First-principles data

At the HSE06 level, the (001) surface plane of CaMgSi (calcium magnesium silicide) (Pnma, #62) (16.5 Å thin film) (remark: doubtful: the step to a band edge, which was taken from another method's bands, may not hold here) shows a calculated band gap of 0.43 eV. Experiment gives bulk CaMgSi (Pnma) a band gap of 0.26 eV (photoemission).
At the r2SCAN level, NiAg3 (Pm-3m) shows a calculated band gap of 0.00 eV.